hafnium nitride (Hf₄N) (Pm-3m), uniaxial strain ε = -2.25% along [001] by HSE06 -> calculated electronic band gap 0.00 eV
zirconium indium carbide (Zr₂InC) (R3m), with the lattice vectors of Nb₂InC by r2SCAN -> calculated electronic band gap 0.00 eV
ZrSe2I2 (C2/m), +2% biaxial strain in the (001) plane, other dimensions held by GW (G₀W₀@r2SCAN) -> calculated electronic band gap 2.37 eV
TaNbRu₃Co₃ intermetallic (P4mm) by PBEsol -> calculated electronic band gap 0.00 eV
ordered Cd₀.₅Hg₀.₅S₀.₅Te₀.₅ (Cm) by HSE06 -> calculated electronic band gap 0.64 eV
hafnium molybdenum silicide (Hf₂MoSi₆) (C222) by AM05 -> calculated electronic band gap 0.00 eV
KLi2Bi (Pmmn) by HSE06 -> calculated electronic band gap 0.77 eV
PtAg3 (P4/mmm) by HSE06 -> calculated electronic band gap 0.00 eV
Pd₉AlIn₂ intermetallic (Immm), (001) biaxial strain, ε = +0.8% by HSEsol -> calculated electronic band gap 0.00 eV
BaAg₂HfSe₂S₂ (C2) by HSE06 -> calculated electronic band gap 1.62 eV
moganite (SiO₂) (C2/c) by HISS -> calculated electronic band gap 8.88 eV; vs experiment: SiO2 (amorphous, fused silica): band gap = 8.9 eV
calcium aluminum gallium oxide (CaAlGa₃O₇) (P1), uniaxial strain ε = +2% along [010] by DD-RSH-CAM -> calculated electronic band gap 6.96 eV
copper zinc lead selenide (Cu₂ZnPbSe₄) (I-4), under 2 GPa by HISS (remark: doubtful) -> calculated electronic band gap 0.59 eV
BaSb₂B₂O₇ (R32) by HSE06 -> calculated electronic band gap 3.39 eV
ordered Mg₀.₅Zn₀.₅O (P-6m2) by HSE06 -> calculated electronic band gap 2.95 eV; vs experiment: Mg0.5Zn0.5O (alloy, P63mc): band gap = 4.5 eV (film)
Ta₃W₂Ru intermetallic (Cmm2) by HISS -> calculated electronic band gap 0.00 eV
MgGeO₃ ilmenite by B1WC -> calculated electronic band gap 5.63 eV; vs experiment: MgGeO3 (Pbca): optical gap = 5.68 eV (polycrystal, 295 K, diffuse reflectance)
LuSe2 (C2/m) by B3LYP -> calculated electronic band gap 2.71 eV
Ba2SrO3 (Immm), +3% uniaxial strain along [010] by PBEsol -> calculated electronic band gap 2.26 eV
AuPbBi (P3m1) by HSE06 (remark: doubtful: it relaxed to a cell whose proportions differ from the given one's by over 8%) -> calculated electronic band gap 0.00 eV
BaSrScNbO6 (Cm), +1% biaxial strain in the (001) plane by r2SCAN -> calculated electronic band gap 3.29 eV
H₂InBr₅ (P1) by LDA -> calculated electronic band gap 2.50 eV
La₂PdPtIn₂Ga₄ (C222) by HISS -> calculated electronic band gap 0.00 eV
beryllium telluride (BeTe) (P4₂/mnm) by HSE06 -> calculated electronic band gap 2.68 eV; vs experiment: BeTe (F-43m): band gap = 2.8 eV
GaB₄As₃PSb (P1) by HSE06 -> calculated electronic band gap 1.52 eV
ordered SrZn₀.₅Cd₀.₅OS (Cm) by HSE06 -> calculated electronic band gap 3.29 eV
Rb2NaAuO (P4/mmm) by PBEsol+D3 -> calculated electronic band gap 0.47 eV
barium aluminum tantalum oxide (Ba₂AlTaO₆) (Fm-3m) by HSE06 -> calculated electronic band gap 5.15 eV
L21 FeCo₂Ge, uniaxial strain ε = +0.8% along [111] by MS0 -> calculated electronic band gap 0.00 eV
indium manganese gallium fluoride (InMnGaF₆) (P312), (0001) biaxial strain, ε = +3% by HSE06 (remark: doubtful: two programs disagree under PBEsol) -> calculated electronic band gap 4.48 eV
NaAlPH (P63mc) by CAM-B3LYP -> calculated electronic band gap 5.98 eV
ordered Si₀.₅Sn₀.₅ (P6₃mc), under 4 GPa by PBE0@PBE -> calculated electronic band gap 1.52 eV